First-principles data

vdW-DF-cx gives zirconium trisulphide in #11 (remark: without LO-TO splitting) a highest optical phonon frequency at Γ of 507 cm⁻¹. As measured, it has a highest zone-centre phonon of 525 cm⁻¹ (Raman).
r2SCAN+rVV10 predicts that malayaite (CaSnSiO5) has a calculated band-gap energy of 4.29 eV.
RPBE gives CaFe4Sb12 in #204 a lattice constant a of 9.276 Å. In the lab, CaFe4Sb12 (Im-3) shows a = 9.159 Å (polycrystal, powder X-ray diffraction).
HSE06+D3 gives C15 NdIr2 a lattice constant a of 7.521 Å. As measured, NdIr2 (Fd-3m) has a = 7.605 Å (C15 Cu2Mg type).
r2SCAN+rVV10 predicts that Tl4Nb2S11 in #2 has an E_f of -0.66 eV per atom.
revPBE predicts that cadmium iron oxide spinel ferrite has a spin contribution to the Fe magnetic moment of 3.69 μ_B.
vdW-DF2 predicts that HgIn2Te4 in I-42m has an average volume per atom of 40.4 Å³/atom. In experiments on HgIn2Te4 (I-4), the volume is 33.81 Å³/atom (diffraction).
MS2 predicts that CdCl2-type iron dichloride has an E_f of -0.91 eV per atom. As measured, it has a formation enthalpy of -342 kJ/mol (298 K).
B3LYP gives KGaSnSe4 in #23 a lattice constant a of 6.593 Å, a cell parameter along the b axis of 8.804 Å and a lattice parameter c of 8.630 Å.
vdW-DF2 predicts that La4Cu6MnS10 in P-1 has a calculated lowest direct bandgap of 1.42 eV.
DFT-r2SCAN gives magnesium monoxide (r2SCAN+rVV10 optimized structure) (remark: of the electrons alone, at long wavelengths) a refr. index of 1.73 and a Δn of 0.000. Measurements on it find a refractive index of 1.7 (infrared material).
BEEF-vdW gives YIG (yttrium iron garnet) a lattice constant a of 12.483 Å. In the lab, Y3Fe5O12 (Ia-3d) shows a = 12.376 Å.
r2SCAN0 predicts that trimolybdenum heptaantimonide in #229 has a lattice constant a of 9.525 Å. Measurements on it find a = 9.568 Å (polycrystal, diffraction).
HISS gives Tl2CdSnSe4 in #121 (r2SCAN+rVV10 optimized structure) a calculated band-gap energy of 1.25 eV. Measurements on Tl2CdSnSe4 (I-42m) find a band gap of 1.39 eV (optical).
RPBE predicts that DyCuGe in P63mc has a compressional wave velocity v_p of 4.16 km s⁻¹, a transverse speed of sound of 2.43 km s⁻¹ and a Debye temperature T_D of 293 K.
PBE+D3 predicts that LaVI5O16 in #14 has an E_f of -0.99 eV per atom.
BLYP gives lithium magnesium orthophosphate in #62 a calculated lowest direct bandgap of 5.46 eV.
r2SCANh predicts that A15 Nb3Au has an average volume per atom of 17.7 Å³/atom. Experiment gives it a volume of 17.66 Å³/atom (diffraction).
DFT-r2SCAN predicts that Cs2AgInCl6 double perovskite in Fm-3m has an E_f of -1.68 eV per atom.
BEEF-vdW gives Na2Te in Fm-3m an average volume per atom of 33.1 Å³/atom. In the lab, it shows a volume of 32.60 Å³/atom (diffraction).
vdW-DF2 gives B1 columbium carbide a lattice constant a of 4.569 Å. When it is measured, a = 4.46 Å (fcc, pyrolytic deposit).
r2SCAN+rVV10 gives CeRh3 in #221 a cohesive energy E_coh of 6.10 eV per atom.
rev-vdW-DF2 gives rhodochrosite (manganous carbonate) a K_0 of 105 GPa. Experimentally, MnCO3 (R-3c) has a bulk modulus of 114 GPa (rhodochrosite, 300 K).
r2SCAN0 gives nickelous sulfate in #63 a lattice constant a of 5.137 Å, a cell parameter along the b axis of 7.822 Å and a lattice parameter c of 6.300 Å. Experiment gives it a = 5.155, b = 7.842, c = 6.338 Å (diffraction, on the paper's own axes).